Task: estimate the PBE0 result for Mn3B4 [Immm].
Answer: spin magnetic moment of Mn 3.51 μ_B
In experiments on it, the ordered moment is 2.92 μB (orthorhombic, for Mn, 4.2 K, Mn I site).

Q: What does SCAN give for MnSn2 [I4/mcm]?
A: The spin magnetic moment of Mn is 3.54 μ_B.
When it is measured, the ordered moment is 2.3 μB (tetragonal, for Mn, neutron diffraction).

Q: What does r2SCAN+D3 give for cubic Cs2KMnF6?
A: The spin magnetic moment of Mn is 3.26 μ_B.

Q: What does rVV10 give for intermetallic Pd2MnSn [Fm-3m]?
A: The spin magnetic moment of Mn is 3.91 μ_B.
Measurements on it find an ordered moment of 4.23 μB (for Mn, magnetic and neutron diffraction study).

Task: estimate the r2SCAN+U result for rhodochrosite (MnCO3) [R-3c].
Answer: spin magnetic moment of Mn 4.31 μ_B
Experiment gives it an ordered moment of 5 μB (calcite, for Mn).

Q: What does vdW-DF2 give for CsMnBr3 (cesium manganese bromide) [P6_3/mmc]?
A: The spin magnetic moment of Mn is 4.40 μ_B.
Experiment gives it an ordered moment of 3.5 μB (CsNiCl3 type, for Mn, 4.5 K).

Q: What does HSE06 give for CdCl2-type MnCl2?
A: The spin magnetic moment of Mn is 4.51 μ_B.

Q: What does vdW-DF3-opt2 give for CaMn2O4 [Pbcm]?
A: The spin magnetic moment of Mn is 3.00 μ_B.
In experiments on CaMn2O4 (Pbcm), the ordered moment is 3.6 μB (orthorhombic, for Mn, 4.2 K).

Task: estimate the rVV10 result for α-MnMoO4 [C2/m].
Answer: spin magnetic moment of Mn 3.89 μ_B

Task: estimate the BLYP result for braunite Mn7SiO12.
Answer: spin magnetic moment of Mn 3.83 μ_B

Q: What does vdW-DF-cx give for Heusler Ru2MnSi [Fm-3m]?
A: The spin magnetic moment of Mn is 2.91 μ_B.

Task: estimate the optB86b-vdW result for MnGeO3 [Pbca].
Answer: spin magnetic moment of Mn 4.03 μ_B
In experiments on it, the ordered moment is 4.37 μB (orthopyroxene (enstatite type), for Mn, 1.1 K, first Mn sublattice, neutron diffraction).

Task: estimate the vdW-DF3-opt2 result for Mn2Al3Si3O11(OH)3 [P2_1/m].
Answer: spin magnetic moment of Mn 4.14 μ_B

Q: What does HSE06+D3 give for NaMnF3 [Pnma]?
A: The spin magnetic moment of Mn is 4.25 μ_B.

Task: estimate the PBE+U result for pyrite-type MnSe2.
Answer: spin magnetic moment of Mn 4.51 μ_B
Measurements on it find an ordered moment of 5 μB (cubic, for Mn, 4.2 K).

Q: What does HSEsol give for pyrophanite (MnTiO3) [R-3]?
A: The spin magnetic moment of Mn is 4.13 μ_B.
When it is measured, the ordered moment is 4.55 μB (I, for Mn, neutron diffraction).

Task: estimate the r2SCANh result for spinel MnFe2O4 [Fd-3m].
Answer: spin magnetic moment of Mn 3.89 μ_B and spin magnetic moment of Fe 3.98 μ_B
In experiments on it, the ordered moment is 4.6 μB (spinel, for Mn, 4.2 K, tetrahedral A-site average, about 81% Mn, rest Fe, neutron diffraction) and the ordered moment is 3.78 μB (spinel, for Fe, 300 K, octahedral B site, neutron diffraction).

Q: What does revTPSS give for BaMnF4 (barium manganese fluoride) [Cmc2_1]?
A: The spin magnetic moment of Mn is 4.12 μ_B.
In experiments on it, the ordered moment is 4.8 μB (for Mn, neutron diffraction).

Q: What does rVV10 give for hauerite (MnS2) [Pa-3]?
A: The spin magnetic moment of Mn is 1.05 μ_B.
In experiments on it, the ordered moment is 5 μB (pyrite, for Mn).

Task: estimate the HSE06+D3 result for AlB2-type MnB2 [P6/mmm].
Answer: spin magnetic moment of Mn 3.42 μ_B
Experimentally, it has an ordered moment of 2.6 μB (powder, for Mn, neutron diffraction).

Q: What does r2SCAN+D4 give for SrMn2As2 (strontium manganese arsenide) [P-3m1]?
A: The spin magnetic moment of Mn is 4.10 μ_B.
In experiments on SrMn2As2 (P-3m1), the ordered moment is 3.6 μB (trigonal CaAl2Si2-type, for Mn, neutron diffraction).

Q: What does optB86b-vdW give for MnAl2O4 spinel [Fd-3m]?
A: The spin magnetic moment of Mn is 3.85 μ_B.
Experiment gives MnAl2O4 (Fd-3m) an ordered moment of 3.58 μB (spinel, for Mn, 4.2 K, tetrahedral site, inversion 0.042, not corrected for inversion, neutron diffraction).

Task: estimate the r2SCAN+D3 result for cubic perovskite TlMnCl3 [Pm-3m] (remark: D3 may have made this false).
Answer: spin magnetic moment of Mn 4.38 μ_B
When TlMnCl3 (phase not stated) is measured, the ordered moment is 4.7 μB (for Mn, 4.2 K, neutron diffraction).

Q: What does revTPSS give for MnGeP2 [I-42d]?
A: The spin magnetic moment of Mn is 3.58 μ_B.

Q: What does SCAN give for hexagonal MnPtGa [P63/mmc]?
A: The spin magnetic moment of Mn is 4.01 μ_B.

Task: estimate the optB86b-vdW result for MnBr2 (manganese bromide) [P-3m1].
Answer: spin magnetic moment of Mn 4.37 μ_B
Experimentally, it has an ordered moment of 5 μB (CdI2 type, for Mn).

Q: What does r2SCAN+D3 give for MnWO4 (manganese tungsten oxide) [P2/c] (remark: D3 may have made this false)?
A: The spin magnetic moment of Mn is 4.06 μ_B.
In the lab, it shows an ordered moment of 4.5 μB (wolframite, monoclinic P2/c, for Mn, 9 K, neutron diffraction).

Task: estimate the vdW-DF2 result for spinel MnCr2S4 [Fd-3m].
Answer: spin magnetic moment of Mn 3.96 μ_B and spin magnetic moment of Cr 2.61 μ_B
As measured, it has an ordered moment of 4.7 μB (powder, for Mn, 4.2 K, neutron diffraction) and an ordered moment of 3 μB (powder, for Cr, 4.2 K, neutron diffraction).

Q: What does MS2 give for BiMn2O5 (bismuth manganese oxide) [Pbam]?
A: The spin magnetic moment of Mn is 3.07 μ_B.

Q: What does rVV10 give for α-MnS [Fm-3m]?
A: The spin magnetic moment of Mn is 4.07 μ_B.
In experiments on it, the ordered moment is 5 μB (α, for Mn, low temperature, neutron diffraction).

Task: estimate the optB86b-vdW result for Bi2MnTe4 [R-3m].
Answer: spin magnetic moment of Mn 4.22 μ_B
As measured, Bi2MnTe4 (R-3m) has an ordered moment of 4.04 μB (for Mn, 10 K, neutron powder diffraction).

Q: What does revPBE give for hexagonal Mn3Ge [P6_3/mmc]?
A: The spin magnetic moment of Mn is 2.01 μ_B.
Experiment gives it an ordered moment of 2.4 μB (D0_19, for Mn, 77 K, composition Mn3.4Ge).